Calculated properties

CaYAuSn (110) in F-43m, #216, d_slab = 7.8 Å by DFT-HSE06 (remark: doubtful: it includes the strain energy of another functional's geometry) => E_surf 0.72 J/m^2
Ti7MoC4 in R3m, neutral Ti vacancy (site 2 of 3), 24-atom cell by DFT-r2SCAN => average DOS within approximately ±0.4 eV of the Fermi level 0.532 states/eV per atom
CuGa3As2Te2 in P-4m2, #115, S(As), 1-in-8 replacement by optPBE-vdW => theoretical occupied-unoccupied gap 0.000 eV
zinc metasilicate in R3m, #160, N(O) (site 1 of 3), 8.33% N doping by DFT-r2SCAN => theoretical largest gap near E_F 1.200 eV, theoretical occupied-unoccupied gap 1.200 eV
AlCu (010) in P21/m, #11, d_slab = 11.9 Å by MS-PBEl => theoretical bandgap 0.00 eV [experimental value: bulk AlCu (C2/m): band gap = 0 eV (metallic, no gap)]
silver tetrabromomercurate in I-4, #82 by PBEsol0 => theoretical bandgap 3.02 eV
Rb2NiH4 in I4/mmm, #139 by DFT-PBEsol => bulk modulus K 15 GPa
SrInB2O6 in R-3, #148, Al(B), 1-in-8 replacement by DFT-PBEsol => ΔE_sub -0.16 eV
Zr4TiC5 in C2/m, Na substituting for Zr (site 1 of 2), 1 in 12 by DFT-r2SCAN => ΔE_sub 7.15 eV
BaGeO3 in P212121, (100) surface, 9.1 Å film by HSE12 => valence band maximum below the vacuum level 6.72 eV
TaNb2MoCo12 in I4mm, #107, Mo(Co)[0] (site 3 of 4), supercell of 32 atoms by DFT-r2SCAN => average DOS within approximately ±0.4 eV of the Fermi level 0.822 states/eV per atom
padmaite (PdBiSe), (001) facet, d_slab = 9.6 Å by DFT-PBEsol => E_surf 0.57 J/m^2
BaIrP in Cmce, (001) surface, 15.4 Å film by DFT-r2SCAN => work function Φ 3.90 eV
Cd3STe2 in P3m1, #156, Ag(Cd) (next to 1 S and 3 Te), 8.33% Ag doping by OFR2 (remark: doubtful: the moment doesn't fit the electron count, so bands are partly filled on this k-mesh) => theoretical occupied-unoccupied gap 0.000 eV
GeSi6C6Sn in Cm, neutral C vacancy (site 4 of 6), 28-atom cell by r2SCAN+SOC => average DOS within approximately ±0.4 eV of the Fermi level 0.104 states/eV per atom
CrB-type niobium monoboride by r2SCAN+D3(BJ)-ATM => volume per atom 11.3 Å³ per atom [experimental value: volume = 11.39 Å³/atom (diffraction)]
Cu2WO5 in C2/m, #12 by DFT-HSE06 (remark: doubtful) => theoretical largest gap near E_F 2.977 eV
BaSr2V3O9 in P-3m1 by DFT-PBEsol => theoretical bandgap 0.00 eV
Co2Ge3O8 in C2/m, #12 by HSE12s => m_e* 0.33 m₀
Pt5Cu in P4/mmm, #123, C(i)[0], in the platinum-rich limit, using a cell of 24 atoms by DFT-PBEsol => defect formation enthalpy ΔH_f 1.97 eV
cesium tetrafluoroarsenate(III) in C2, #5 by BLYP => m_e* 1.41 m₀
Cs4TeHI (100) in I4mm, #107, d_slab = 11.3 Å by HSEsol => valence band maximum below the vacuum level 3.08 eV
NbW, (010)-oriented film, roughly 11 Å in thickness, a {100} face of the cubic parent, outermost tungsten substituted with rhenium by DFT-HSE06 => average DOS within approximately ±0.2 eV of the Fermi level 0.683 states/eV per atom
Y2Ni2Al3Ga in Cm, #8 by DFT-HSE06 => bulk modulus K 96 GPa
MnAlB in C2/m, #12, H(i)[0], pure-element reservoirs, 36-atom supercell by MACE-MPA-0 (machine-learned potential) => defect formation enthalpy ΔH_f 0.32 eV
Li2MgIr in P-43m, Cd substituting for Mg (next to 4 Ir, 4 Li and 6 Mg), 1 in 8 by DFT-r2SCAN => average DOS within approximately ±0.4 eV of the Fermi level 0.316 states/eV per atom
Cs2LiTlCl6 in Fm-3m, #225, V(Cs)[0], pure-element reservoirs, 30-atom supercell by MACE-MPA-0 (machine-learned potential) => defect formation enthalpy ΔH_f 4.56 eV
Ga7AlAs8 in Cmm2, #35, Si(As) (site 1 of 4), 1-in-16 replacement by SevenNet-l3i5 (machine-learned potential) => ΔE_sub 1.09 eV
FeIr2 (11-20) in P-3m1, #164, d_slab = 6.7 Å by PBEsol+DMFT => largest long-lived d-shell local moment in the paramagnetic state 2.630 μ_B, largest instantaneous d-electron local moment 2.852 μ_B
La2OSe2 in Cmc21, (110) surface, 12.0 Å film by PBEsol+D3(BJ) => E_vac − E_CBM 3.28 eV
Ti4C2SbP in P-6m2, #187, Ge(Sb), 1-in-4 replacement by DFT (LDA) => average DOS within approximately ±0.4 eV of the Fermi level 0.464 states/eV per atom
YPt2Ga in P63/mmc, #194 by SevenNet-l3i5 (machine-learned potential) => lowest zone-centre optic mode frequency (negative when imaginary) 34.74 cm⁻¹